Simulation summary

With PBEsol, we obtain for orthorhombic WTa₇ (Cmmm) (-2% uniaxial strain along [100]) a mean density of states in a window of roughly ±0.2 eV centred on E_F of 1.155 states/eV per atom, an E_strained − E_unstrained of 3.673 meV per atom and a σ_uniaxial (tensile > 0) of -3.472 GPa.
With PBEsol, we obtain for orthorhombic HfSi₂O₆ (C222) (at 5 GPa) a cell volume per atom of 16.2 Å3/atom.
Calculations on CoPtO3 (Cmmm) with TPSS yield a calculated VBM–CBM gap of 0.00 eV.
Calculations on C10H6As4Se4 (Fmmm) with r2SCAN+D3(BJ)-ATM yield a cell volume per atom of 17.5 Å3/atom.
Calculations on tetragonal AlAgGeSe₄ (I4̄) with WC yield a cell volume per atom of 24.3 Å3/atom.
With SCAN+rVV10, we obtain for monoclinic C₃₄H₁₆ (P2₁/c) (-2.25% biaxial strain in the (001) plane, other dimensions held) a conduction-band effective mass of 1.21 m_0.
With PBEsol, we obtain for triclinic RhPd₃La₄ (P1̄) a cell volume per atom of 24.0 Å3/atom.
Calculations on orthorhombic Ru₂W₃Ta₃ (Immm) with PBEsol yield a bulk modulus K of 275 GPa.
With r²SCAN, we obtain for monoclinic NiCa₂Ge₂ (C2/m) a ρ of 4.556 g/cm³, an average nearest-neighbor distance ⟨d_NN⟩ of 2.662 Å, an a-axis lattice constant of 10.70 Å, a unit-cell parameter b of 4.276 Å, a lattice constant c of 10.33 Å and a conventional unit cell angle β of 118.7 degrees.
Calculations on monoclinic Cd₄Pb₂Se₃Te₃ (Cm) with optB88-vdW yield a calculated smallest valence-to-conduction band gap at the same k-point of 1.134 eV.
With HSE06, we obtain for rhombohedral Mg₃Cd₄S₂Se₅ (R3m) (+2.4% biaxial strain in the (11-20) plane, other dimensions held) a calculated smallest valence-to-conduction band gap at the same k-point of 1.118 eV, an E_strained − E_unstrained of 11.28 meV per atom and a mean in-plane stress (negative in compression) of 3.606 GPa.
Calculations on monoclinic C₂H₆Br₂SSe (P2₁/c) with GW (G0W0 from r2SCAN) yield a calculated smallest valence-to-conduction band gap at the same k-point of 4.218 eV.
Calculations on tetragonal Mg₂BaGe₂ (I4/mmm) with PET-OMat-S (machine-learned potential) yield an E_f of -0.48 eV per atom.
With SOGGA, we obtain for monoclinic Zn₂Co₂Ce₃ (C2/m) (at 3 GPa) a calculated VBM–CBM gap of 0.00 eV.
Calculations on hexagonal FeCuO₂ (P6₃/mmc) (spins parallel) with PBEsol+SOC yield a magnetic moment per atom of 0.25 Bohr magnetons per atom. Measurements on FeCuO2 (delafossite, rhombohedral, R-3m) find a saturation moment per atom of 1.25 μB (powder, in a saturating field, 8 K, pulsed-field magnetization).
Calculations on orthorhombic Os₂FeZrB₂ (Cmmm) (spins parallel) with r²SCAN yield a magnetic moment per atom of 0.40 Bohr magnetons per atom.
With MEAM (force field), we obtain for tetragonal NiCo₂Fe (I4̄m2) a cell volume per atom of 11.3 Å3/atom.
Calculations on CaCo5 (P6/mmm) with PBEsol yield a lowest zone-center optical phonon frequency (negative if imaginary) of 117.2 cm⁻¹.
Calculations on hexagonal SnIn (P6̄m2) with MACE-MPA-0 (machine-learned potential) yield a cell volume per atom of 27.5 Å3/atom.
With HSE06, we obtain for monoclinic FeSeO (P2₁/c) (-2.4% biaxial strain in the (100) plane) a d_max from Se to its first coordination shell of 2.378 Å and a lattice strain perpendicular to the (100) planes of 1.062 %.
With HSE12s, we obtain for tetragonal Ru₈W (I4/mmm) (+4.5% shear strain between [001] and [110]) a mean density of states in a window of roughly ±0.2 eV centred on E_F of 0.894 states/eV per atom.
With optB88-vdW, we obtain for tetragonal RbCsBrI (P4/mmm) (-3% uniaxial strain along [100], other dimensions held) a calculated VBM–CBM gap of 3.74 eV.
Calculations on Mg2GeO4 (Imma) with HSE06 yield a calculated smallest valence-to-conduction band gap at the same k-point of 4.979 eV. Experiment gives Mg2GeO4 (spinel, Fd-3m) an optical gap of 5.1 eV (film, spectroscopic ellipsometry).
With LAK, we obtain for In2GaSbN4 (Amm2) (on the lattice of In2GaAlN4) a calculated VBM–CBM gap of 0.00 eV.